[DFT-HSE06] MgScCu4 [F-43m], +2% uniaxial strain along [111]: volume = 15 Å³ per atom
[DFT-HSE06] ScSbSe [P4/nmm]: volume = 24 Å³ per atom
[BEEF-vdW] L12 CrPt3 [Pm-3m], +0.75% biaxial strain in the (001) plane: volume = 15 Å³ per atom [measured: unstrained CrPt3 (Pm-3m): volume 14.52 Å³/atom (diffraction)]
[DFT (LDA)] Y3AlN [Pm-3m]: volume = 20 Å³ per atom